DFT results

- TiAs in P63/mmc: DFT (r2SCAN) calculated band gap 0.00 eV
- double perovskite Ca<sub>3</sub>WO<sub>6</sub>: hybrid DFT (HSE06) calculated band gap 4.70 eV [experiment: band gap = 3.6 eV (powder, diffuse reflectance)]
- L21 Cu<sub>2</sub>TiAl: DFT (r2SCAN) calculated band gap 0.00 eV
- orthorhombic CdGaON in #29: DFT (r2SCAN) calculated band gap 0.87 eV
- cubic Ca<sub>3</sub>PI<sub>3</sub> in #214: DD-r²SCANH with spin-orbit coupling calculated band gap 3.57 eV
- orthorhombic Mg<sub>2</sub>VN<sub>3</sub> in #36: hybrid DFT (HSE06) calculated band gap 3.06 eV
- orthorhombic Sr<sub>2</sub>ScO<sub>3</sub> in #71: DFT (r2SCAN) calculated band gap 0.00 eV
- trigonal Mg<sub>2</sub>ZnO<sub>3</sub> in #164: DFT (r2SCAN) calculated band gap 3.90 eV
- tetragonal Pd<sub>7</sub>AuAs<sub>2</sub> in #139: DFT (r2SCAN) calculated band gap 0.00 eV
- tetragonal Hf<sub>3</sub>GeO<sub>8</sub> in #121: hybrid DFT (HSE06) calculated band gap 6.38 eV
- cubic InNbO<sub>3</sub> in #227: hybrid DFT (HSE06) calculated band gap 0.00 eV
- monoclinic Sr<sub>3</sub>Al<sub>2</sub>As<sub>4</sub> in #15: r²SCAN+rVV10 calculated band gap 1.48 eV
- tetragonal MgCdZn<sub>2</sub>S<sub>4</sub> in #82: hybrid DFT (HSE06) calculated band gap 3.23 eV
- Ba3Sn2O7 in I4/mmm: hybrid DFT (HSE06) calculated band gap 3.54 eV
- tetragonal La<sub>2</sub>Ni<sub>4</sub>ZnGe<sub>3</sub> in #99: DFT (r2SCAN) calculated band gap 0.00 eV
- cubic AuZnAl in #216: DFT (r2SCAN) calculated band gap 0.00 eV